GGA-PBEsol run on Co3PdSi4 [#146], biaxial ε∥ = +1%, (10-10) plane finished: c = 7.953 Å, D_calc = 7.145 g cm⁻³, mean nearest-neighbour (NN) spacing = 2.333 Å, shortest Si–X distance (X in the first shell) = 2.310 Å, largest Si–ligand distance in the first coordination shell = 2.943 Å, out-of-plane strain normal to (10-10) = -0.872 %
GGA-PBEsol run on wurtzite BN, biaxial ε∥ = +1.5%, (10-10) plane finished: c = 4.268 Å, D_calc = 3.409 g cm⁻³, mean nearest-neighbour (NN) spacing = 1.561 Å, shortest N–X distance (X in the first shell) = 1.561 Å, largest N–ligand distance in the first coordination shell = 1.599 Å, out-of-plane strain normal to (10-10) = -0.307 % [observed: unstrained BN (wurtzite (B4), P63mc): a = 2.55, c = 4.215 Å (X-ray powder diffraction); unstrained BN (wurtzite, P63mc): density 3.48 g/cm³ (300 K)]
GGA-PBEsol run on In3GaPAs3 [#160], -3% [11-20] uniaxial strain finished: c = 41.47 Å, D_calc = 5.396 g cm⁻³, mean nearest-neighbour (NN) spacing = 2.533 Å, shortest As–X distance (X in the first shell) = 2.453 Å, largest As–ligand distance in the first coordination shell = 2.620 Å, mean strain normal to the load axis = 0.831 %
GGA-PBEsol run on LiVF4 [I41md], +2.4% biaxial strain in the (100) plane finished: c = 6.215 Å, D_calc = 3.337 g cm⁻³, mean nearest-neighbour (NN) spacing = 1.923 Å, shortest F–X distance (X in the first shell) = 1.888 Å, largest F–ligand distance in the first coordination shell = 2.333 Å, out-of-plane strain normal to (100) = -1.128 %
GGA-PBE run on CoNiSi4 [#166], biaxial ε∥ = -0.8%, (11-20) plane finished: c = 37.10 Å, D_calc = 4.943 g cm⁻³, mean nearest-neighbour (NN) spacing = 2.288 Å, shortest Si–X distance (X in the first shell) = 2.254 Å, largest Si–ligand distance in the first coordination shell = 2.692 Å, out-of-plane strain normal to (11-20) = 0.596 %
GGA-PBEsol run on HfTaC2 [#115], biaxial ε∥ = -2%, (100) plane finished: c = 4.816 Å, D_calc = 11.12 g cm⁻³, mean nearest-neighbour (NN) spacing = 2.080 Å, shortest Ta–X distance (X in the first shell) = 2.055 Å, largest Ta–ligand distance in the first coordination shell = 2.072 Å, out-of-plane strain normal to (100) = 2.152 % [observed: unstrained Ta0.5Hf0.5C (alloy, rock salt, Fm-3m): density 13.6 g/cm³ (X-ray diffraction)]
GGA-PBE run on TaSiC2 [#156], biaxial ε∥ = +1%, (10-10) plane finished: c = 22.37 Å, D_calc = 7.681 g cm⁻³, mean nearest-neighbour (NN) spacing = 1.979 Å, shortest C–X distance (X in the first shell) = 1.937 Å, largest C–ligand distance in the first coordination shell = 2.201 Å, out-of-plane strain normal to (10-10) = -0.590 %
r²SCAN run on Cs2CdPbBr6 [#123], biaxial ε∥ = +3%, (100) plane finished: c = 11.68 Å, D_calc = 4.417 g cm⁻³, mean nearest-neighbour (NN) spacing = 3.063 Å, shortest Cd–X distance (X in the first shell) = 2.731 Å, largest Cd–ligand distance in the first coordination shell = 2.987 Å, out-of-plane strain normal to (100) = -1.111 %
GGA-PBEsol run on GeS [#160], biaxial ε∥ = -3%, (0001) plane (remark: doubtful) finished: c = 9.695 Å, largest S–ligand distance in the first coordination shell = 2.800 Å, out-of-plane strain normal to (0001) = 3.159 %
rev-vdW-DF2 run on Pb3C2Ge [#156] (remark: doubtful) finished: c = 20.57 Å
GGA-PBE run on ferroelectric LiNbO3 [R3c], +2.4% biaxial strain in the (11-20) plane finished: c = 14.35 Å, D_calc = 4.360 g cm⁻³, mean nearest-neighbour (NN) spacing = 1.920 Å, shortest O–X distance (X in the first shell) = 1.867 Å, largest O–ligand distance in the first coordination shell = 2.315 Å, out-of-plane strain normal to (11-20) = -1.402 % [observed: unstrained LiNbO3 (R3c): c = 13.863 Å; unstrained LiNbO3 (ilmenite, R3c): density 4.628 g/cm³ (single crystal)]
GGA-PBEsol run on Cd3S2Se [#164], biaxial ε∥ = +0.5%, (10-10) plane finished: c = 9.562 Å, D_calc = 6.415 g cm⁻³, mean nearest-neighbour (NN) spacing = 2.726 Å, shortest Se–X distance (X in the first shell) = 2.793 Å, largest Se–ligand distance in the first coordination shell = 2.801 Å, out-of-plane strain normal to (10-10) = -0.487 %
GGA-PBE run on PtNi3Al4 [#123], biaxial ε∥ = -1%, (100) plane finished: c = 2.916 Å, D_calc = 7.813 g cm⁻³, mean nearest-neighbour (NN) spacing = 2.513 Å, shortest Pt–X distance (X in the first shell) = 2.619 Å, largest Pt–ligand distance in the first coordination shell = 2.992 Å, out-of-plane strain normal to (100) = 1.477 %
GGA-PBEsol run on Cs2AgSbI6 [#123], biaxial ε∥ = +3.6%, (100) plane finished: c = 12.51 Å, D_calc = 4.707 g cm⁻³, mean nearest-neighbour (NN) spacing = 3.153 Å, shortest I–X distance (X in the first shell) = 2.899 Å, largest I–ligand distance in the first coordination shell = 3.238 Å, out-of-plane strain normal to (100) = -1.717 %
GGA-PBE run on CaB2SnO6 [#148], biaxial ε∥ = -0.5%, (10-10) plane finished: c = 16.27 Å, D_calc = 4.046 g cm⁻³, mean nearest-neighbour (NN) spacing = 1.556 Å, shortest Sn–X distance (X in the first shell) = 2.085 Å, largest Sn–ligand distance in the first coordination shell = 2.092 Å, out-of-plane strain normal to (10-10) = 0.328 % [observed: unstrained CaB2SnO6 (R-3): a = 4.86, c = 15.95 Å; unstrained CaB2SnO6 (nordenskiöldine, R-3): density 4.2 g/cm³]
GGA-PBEsol run on Sn2GeSe3 [#164], biaxial ε∥ = -1.5%, (10-10) plane finished: c = 9.960 Å, D_calc = 6.244 g cm⁻³, mean nearest-neighbour (NN) spacing = 2.867 Å, shortest Ge–X distance (X in the first shell) = 2.799 Å, largest Ge–ligand distance in the first coordination shell = 2.822 Å, out-of-plane strain normal to (10-10) = 1.325 %
GGA-PBEsol run on NiAs-type PtSn [P63/mmc], -1% uniaxial strain along [11-20] finished: c = 5.445 Å, D_calc = 13.03 g cm⁻³, mean nearest-neighbour (NN) spacing = 2.731 Å, shortest Sn–X distance (X in the first shell) = 2.740 Å, largest Sn–ligand distance in the first coordination shell = 2.741 Å, mean strain normal to the load axis = 0.393 % [observed: unstrained PtSn (NiAs type, P63/mmc): a = 4.1, c = 5.43 Å (composition may deviate from nominal); unstrained PtSn (niggliite, nickeline group, P63/mmc): density 13.18 g/cm³]
GGA-PBE run on MgZn2O3 [#156], biaxial ε∥ = -3%, (10-10) plane finished: c = 15.27 Å, D_calc = 4.698 g cm⁻³, mean nearest-neighbour (NN) spacing = 1.980 Å, shortest Zn–X distance (X in the first shell) = 1.984 Å, largest Zn–ligand distance in the first coordination shell = 2.008 Å, out-of-plane strain normal to (10-10) = 3.138 %
PBE+D3(BJ) run on t-Se, biaxial ε∥ = -3.6%, (10-10) plane finished: c = 4.947 Å, D_calc = 5.471 g cm⁻³, mean nearest-neighbour (NN) spacing = 2.425 Å, shortest Se–X distance (X in the first shell) = 2.418 Å, largest Se–ligand distance in the first coordination shell = 2.439 Å, out-of-plane strain normal to (10-10) = 5.831 % [observed: unstrained Se (gray (metallic), hexagonal, P3121): density 4.81 g/cm³ (293 K); unstrained Se (trigonal A8, P3121): a = 4.364, c = 4.959 Å (298 K)]
r²SCAN run on CuBiOTe [#129], biaxial ε∥ = +2%, (100) plane finished: c = 9.833 Å, D_calc = 8.601 g cm⁻³, mean nearest-neighbour (NN) spacing = 2.499 Å, shortest Te–X distance (X in the first shell) = 2.654 Å, largest Te–ligand distance in the first coordination shell = 2.674 Å, out-of-plane strain normal to (100) = -1.357 % [observed: unstrained CuBiOTe (P4/nmm): a = 4.042, c = 9.532 Å (powder XRD)]
GGA-PBEsol run on Na2Zn2CSe [P4mm], +2.4% uniaxial strain along [001] (remark: doubtful) finished: c = 7.218 Å, largest Na–ligand distance in the first coordination shell = 3.091 Å
GGA-PBE run on beta-Si3N4 [#176], +3% [11-20] uniaxial strain finished: c = 2.918 Å, D_calc = 3.085 g cm⁻³, mean nearest-neighbour (NN) spacing = 1.750 Å, shortest Si–X distance (X in the first shell) = 1.745 Å, largest Si–ligand distance in the first coordination shell = 1.767 Å, mean strain normal to the load axis = -0.788 % [observed: unstrained Si3N4 (P63/m): density 3.2 g/cm³ (ceramic, hot-pressed, >95% Si3N4); unstrained Si3N4 (β, P63/m): a = 7.608, c = 2.91 Å]
GGA-PBE run on La2SSe2 [P-6m2], -1% biaxial strain in the (10-10) plane finished: c = 9.343 Å, D_calc = 4.468 g cm⁻³, mean nearest-neighbour (NN) spacing = 2.908 Å, shortest La–X distance (X in the first shell) = 2.676 Å, largest La–ligand distance in the first coordination shell = 3.158 Å, out-of-plane strain normal to (10-10) = 1.036 %
GGA-PBEsol run on Cu7Al [#166], biaxial ε∥ = -2.4%, (11-20) plane finished: c = 47.98 Å, D_calc = 8.474 g cm⁻³, mean nearest-neighbour (NN) spacing = 2.466 Å, shortest Cu–X distance (X in the first shell) = 2.456 Å, largest Cu–ligand distance in the first coordination shell = 2.650 Å, out-of-plane strain normal to (11-20) = 2.667 %